Computed values

Task: estimate the PBEsol result for MoS2: monolayer MoS2 with 1 Mo and 3 Si added, structure 8c26a5.
Answer: energy relative to the initial configuration 3.87 eV

Q: What does r²SCAN+U give for KNaCo2O4 in I-4?
A: The ρ is 3.65 g/cm³.

Q: What does PBEsol give for TiN: the TiN(001) surface with 1 Cl and 2 O added, and 1 N removed, structure 7060d8?
A: The energy relative to the initial configuration is -4.06 eV.

Q: What does learned potential, on a structure that it relaxed and DFT didn't give for a 1T-RhTe2(0001) slab?
A: The E_ads(C) (MLIP relaxation and energy) is 4.66 eV, the MLIP adsorption energy of CH3 (MLIP-relaxed structure) is 0.62 eV and the ΔE_ads(C) − ΔE_ads(CH3) (MLIP energies, MLIP-relaxed geometry) is 4.04 eV.

Task: estimate the r²SCAN result for TiCoNi2 in P4/mmm.
Answer: heat of formation -0.34 eV per atom

Q: What does r²SCAN give for scheelite-type BaWO4?
A: The electron self-trapping energy is 1.00 eV, the electron polaron level below the CBM is 2.48 eV and the E_CBM − E_level for an electron self-trapped on tungsten is 2.48 eV.

Task: estimate the r²SCAN+rVV10 result for Tl8Si3Te4Se6 in C2.
Answer: volume per atom 31.5 Å3/atom

Task: estimate the r²SCAN result for CuNbO3 in C2/m.
Answer: volume per atom 13.8 Å3/atom
Experiment gives it a volume of 13.54 Å³/atom (diffraction).

Q: What does PBEsol give for SiO2: α-quartz with 1 Al, 1 N and 1 H added, and 2 O and 1 Si removed, in charge state +2, structure 86d9e9?
A: The energy relative to the initial configuration is -0.45 eV.

Task: estimate the r²SCAN result for IrSe2 in C2/m.
Answer: heat of formation -0.39 eV per atom

Q: What does PBE give for Cs3NO4 in Pmmn?
A: The heat of formation is -0.93 eV per atom.

Task: estimate the r²SCAN+rVV10 result for BiOI in R-3m (nonmagnetic calculation).
Answer: volume per atom 25.4 Å3/atom
When BiOI (P4/nmm) is measured, the volume is 24.34 Å³/atom (295 K, diffraction).

Q: What does r²SCAN give for MgIn in P4/mmm?
A: The theoretical electronic band gap is 0.00 eV.

Q: What does r²SCAN give for rosiaite-type PbSb2O6 (face: (0 0 1))?
A: The area-averaged γ of the equilibrium crystal shape (ECS) is 0.72 J m-2, the fractional area of the dominant set of symmetry-equivalent faces on the Wulff polyhedron is 41 %, the flatness of the crystal's equilibrium form is 2.3, the degree of elongation of the equilibrium particle shape is 1, the equilibrium crystal shape (ECS) sphericity Ψ is 0.84 and the ΔEf (5 nm particle) is -1.458 eV per atom.

Q: What does r²SCAN give for DyCoGe3 in I4mm?
A: The heat of formation is -0.48 eV per atom.

Q: What does r²SCAN give for Cu2GaAl2 in P-3m1?
A: The B0 is 111 GPa.

Task: estimate the optB86b-vdW result for GaAlPSe in P-3m1.
Answer: theoretical electronic band gap 1.10 eV

Task: estimate the r²SCAN result for NiCuZn in C2/m.
Answer: heat of formation -0.12 eV per atom

Q: What does r²SCAN give for Pa2NiIn4Te2 in I4/mmm?
A: The largest atomic magnetic moment is 1.01 μB, the spontaneous magnetization is 0.00 T, the absolute value of the spin polarization at EF is 0.0 % and the E(lowest non-FM order) − E(FM) is -29 meV per magnetic atom.

Q: What does RPBE give for a DyCo3B2(10-10) slab in P6/mmm?
A: The activation barrier Ea for dissociating gaseous N2 on the surface, calculated with the RPBE functional is 0.13 eV, the dissociation barrier of adsorbed N2 (RPBE) is 1.41 eV, the RPBE transition-state energy for N2 dissociation is -0.20 eV, the RPBE molecular adsorption energy of N2 is -1.61 eV and the RPBE energy of N2 fragments coadsorbed on neighboring sites is -0.95 eV.

Task: estimate the PBEsol result for LaRuGe in P4/nmm.
Answer: heat of formation -0.69 eV per atom

Task: estimate the PBE result for Sr2Ir in P-3m1.
Answer: volume per atom 38.8 Å3/atom

Task: estimate the DD-RSH-CAM, with the vacuum from r²SCAN+rVV10 result for an In2TeO6(110) slab in P42/mnm.
Answer: ionisation energy (DD-RSH-CAM) 10.17 eV and depth of the DD-RSH-CAM conduction band minimum below the vacuum level 6.26 eV

Q: What does the study of a defect (r²SCAN+rVV10, against HSE06's band edges) give for a H(i) center in Cs2CdBr6 in P2/m?
A: The formation energy of the defect with the Fermi level at mid-gap, under growth conditions that favour it is 0.12 eV.